Calculated properties

* Rb2SnBr3Cl3 in Fmm2, neutral Cl self-interstitial, 36-atom supercell: HSE06 (remark: doubtful) computed widest gap near the Fermi level 1.621 eV; vs experiment: undoped Rb2SnBr3Cl3 (alloy, Fm-3m): optical gap 3.14 eV (diffuse reflectance)
* Ga2S2Te in I41md, neutral S vacancy, 30-atom cell: HSE06@PBE computed widest gap near the Fermi level 2.202 eV, computed gap between filled and empty levels 2.202 eV
* hafnium(IV) carbide in P6_3mc: PBE0 computed widest gap near the Fermi level 2.169 eV, computed gap between filled and empty levels 2.169 eV
* ordered W0.5Mo0.5Se1.5Te0.5 in P3m1, neutral W-on-Te antisite, 24-atom supercell: HSE06 computed widest gap near the Fermi level 0.422 eV, computed gap between filled and empty levels 0.178 eV
* InAlPAs in R3m, Zn substituting for Al, 1 in 7: PBEsol computed widest gap near the Fermi level 1.086 eV, computed gap between filled and empty levels 0.000 eV
* sulvanite-type copper vanadium selenide: LDA computed widest gap near the Fermi level 0.802 eV, computed gap between filled and empty levels 0.802 eV
* AgCuI2 in P3m1, neutral Cu-on-Ag antisite, 36-atom cell: GFN1-xTB (tight binding) computed widest gap near the Fermi level 2.616 eV, computed gap between filled and empty levels 2.616 eV
* ordered GeS0.5Te0.25Se0.25 in Pm: PBE0 computed widest gap near the Fermi level 1.678 eV, computed gap between filled and empty levels 1.678 eV
* YCuZnP2 in P3m1: HSEsol computed widest gap near the Fermi level 0.353 eV, computed gap between filled and empty levels 0.353 eV
* ordered Sn0.5GeSi1.5N4 in C2: HSE06@PBE computed widest gap near the Fermi level 3.793 eV, computed gap between filled and empty levels 3.793 eV
* ordered Hf0.5Zr0.5Se2 in I-4m2, neutral Hf vacancy, 30-atom supercell: r²SCAN0 (remark: doubtful: the moment doesn't fit the electron count, so bands are partly filled on this k-mesh) computed widest gap near the Fermi level 0.575 eV, computed gap between filled and empty levels 0.000 eV, net spin moment of the cell 1 μB, largest spin moment on one atom 0.214 μB
* GeSiN2O in Cm: HSE06@PBE computed widest gap near the Fermi level 5.146 eV, computed gap between filled and empty levels 5.146 eV
* CuInGeS4 in I-4: PBE computed widest gap near the Fermi level 1.092 eV, computed gap between filled and empty levels 1.092 eV
* Pb3Sn3S5Se in Cm, Li substituting for Sn (next to 4 S and 2 Se), 11.1% Li: r²SCAN+rVV10 computed widest gap near the Fermi level 0.313 eV, computed gap between filled and empty levels 0.000 eV
* Al3As2Sb in P3m1, neutral Al self-interstitial, 48-atom supercell: PBE+D3(BJ) (remark: doubtful) computed widest gap near the Fermi level 0.580 eV
* Sr2ZrSnO6 in I4/m, neutral Sr vacancy, 30-atom supercell: optB88-vdW (remark: doubtful: the moment doesn't fit the electron count, so bands are partly filled on this k-mesh) computed widest gap near the Fermi level 3.944 eV, computed gap between filled and empty levels 0.000 eV
* AlInGa2P3As in Pm: HSE06 computed widest gap near the Fermi level 1.817 eV, computed gap between filled and empty levels 1.817 eV
* cubic perovskite calcium zirconium trioxide, Nb-on-Zr substitution, x_Nb = 12.5%: HSE06 computed widest gap near the Fermi level 4.141 eV, computed gap between filled and empty levels 0.000 eV
* ordered Rb0.5Na0.5HO in Pm, N-on-O substitution (6-fold site), site fraction 1/12: HSE06@PBE (remark: doubtful) computed widest gap near the Fermi level 2.922 eV
* ordered InGa0.5Al0.5O3 in P-6m2, neutral O vacancy (next to 1 Al), 30-atom supercell: HSE06@PBE computed widest gap near the Fermi level 1.704 eV, computed gap between filled and empty levels 0.971 eV
* zinc orthosilicate-II, Ga-on-Si substitution, site fraction 1/4: HSE06 computed widest gap near the Fermi level 3.674 eV, computed gap between filled and empty levels 0.000 eV, net spin moment of the cell 1 μB, largest spin moment on one atom 0.177 μB; vs experiment: undoped Zn2SiO4 (willemite, R-3): band gap 5.4 eV
* ordered W0.5Mo0.5S0.5Te1.5 in P3m1, neutral Te vacancy (site 1 of 3), 24-atom supercell: r²SCAN+rVV10 computed widest gap near the Fermi level 0.231 eV, computed gap between filled and empty levels 0.231 eV
* ordered Si0.75Ge0.25C in P-43m, Sb-on-Ge substitution, site fraction 1/4: GFN1-xTB (tight binding) computed widest gap near the Fermi level 2.238 eV, computed gap between filled and empty levels 0.000 eV
* GaSe, neutral Se vacancy in a sheet, 36-atom cell: PBE computed widest gap near the Fermi level 0.808 eV, computed gap between filled and empty levels 0.808 eV